We ran HSE12s on Br6Cs2Ta(110) surface in No. 225 (film 15.1 angstroms in thickness) and found that its calculated band gap is 0.0 eV. We ran DFT-HSE06 on alpha-SnSe in Pnma and found that its calculated band gap is 1.1 eV. Measurements on SnSe (Pnma) find a band gap of 0.88 eV (polycrystal, 95% dense, UV-Vis-NIR reflectance). We ran DFT-HSE06 on ordered Sr0.5Ca0.5Mg2AsP in No. 65 and found that its calculated band gap is 1.0 eV. We ran r2SCAN+SOC on the (100) surface of IrPt in P4/nmm (5.5 Å film) and found that its calculated band gap is 0.0 eV.